DFT results

We ran DFT-PBE on PtHg4 (Im-3m) and found that its volume is 26 Å³ per atom. Experimentally, PtHg4 (Im-3m) has a volume of 23.67 Å³/atom (diffraction).
When Ga4As (P-3m1) is calculated with DFT (r2SCAN), the volume is 22 Å³ per atom.
We ran DFT (r2SCAN) on rhombohedral double perovskite Pb2ScTaO6 and found that its volume is 14 Å³ per atom.
We ran r2SCAN+rVV10 on La3Ni4Ge2Si2 (I4/mmm) and found that its volume is 18 Å³ per atom.
We ran r2SCAN+rVV10 on KSb4O6I (P6/mmm) and found that its volume is 22 Å³ per atom.
When α-GeS is calculated with r2SCAN+D4, the volume is 21 Å³ per atom. In the lab, it shows a volume of 20.48 Å³/atom (diffraction).
When Y3MgNi2Ag (Pmmn) is calculated with DFT (r2SCAN), the volume is 22 Å³ per atom.
We ran DFT (r2SCAN) on Zr3Nb2Si3 (P63/mcm) and found that its volume is 18 Å³ per atom.
We ran r2SCAN+rVV10 on Cs2SnCl4 (Fmm2) and found that its volume is 37 Å³ per atom.
When LiB4O2N3 (Fmm2) is calculated with r2SCAN+rVV10, the volume is 10 Å³ per atom.
We ran DFT (r2SCAN) on BaLa3Al4Ge2 (Amm2) and found that its volume is 27 Å³ per atom.
When ErCo4B4 (P42/nmc) is calculated with DFT (r2SCAN), the volume is 9 Å³ per atom.
We ran r2SCAN+D4 on hexagonal GeSe and found that its volume is 24 Å³ per atom. In experiments on GeSe (Pnma), the volume is 22.91 Å³/atom (diffraction).
We ran DFT (r2SCAN) on La2Ni8In2H (C2/m) (no spin) and found that its volume is 15 Å³ per atom.
When LaPtGe (I41md) is calculated with DFT-PBE, the volume is 23 Å³ per atom.
We ran DFT-PBE on BaLu9 (P-6m2) and found that its volume is 31 Å³ per atom.
We ran r2SCAN+rVV10 on PbCd(BO3)2 (R-3) and found that its volume is 11 Å³ per atom.
We ran r2SCANh on NaBa2VO5 (P21/m) and found that its volume is 17 Å³ per atom.
When ThCoH4 (P21/m) is calculated with r2SCAN+rVV10, the volume is 9 Å³ per atom.
We ran DFT (r2SCAN) on SrZrN2 (R-3m) and found that its volume is 15 Å³ per atom.
We ran r2SCAN+rVV10 on Ba2TeI3 (P-1) and found that its volume is 43 Å³ per atom.
When LiSiBO4 (C2221) is calculated with DFT (r2SCAN), the volume is 9 Å³ per atom. In experiments on LiSiBO4 (I-4), the volume is 9.29 Å³/atom (diffraction).
We ran DFT (r2SCAN) on Mn2Cu3Si (P63/mmc) and found that its volume is 13 Å³ per atom.
We ran DFT (r2SCAN) on Ra5Cl2F8 (R3m) and found that its volume is 23 Å³ per atom.
When KAc4As2Te3 (R-3m) is calculated with DFT (r2SCAN), the volume is 37 Å³ per atom.
When CsAuAs4O6 (P6/mmm) is calculated with vdW-DF3-opt2, the volume is 19 Å³ per atom.
We ran r2SCAN+rVV10 on Na2HfBr6 (R-3) and found that its volume is 30 Å³ per atom.
When LiAlS2 (P3m1) is calculated with DFT (r2SCAN), the volume is 20 Å³ per atom.
We ran DFT (r2SCAN) on ScInO3 (Ibca) and found that its volume is 13 Å³ per atom.
We ran DFT-PBE on CsCl-type YTl and found that its volume is 28 Å³ per atom. As measured, it has a volume of 26.39 Å³/atom (diffraction).
When ZrOI2 (R3m) is calculated with r2SCAN+rVV10, the volume is 24 Å³ per atom.
When NaRh2ZnSb (I4/mmm) is calculated with r2SCAN+rVV10, the volume is 18 Å³ per atom.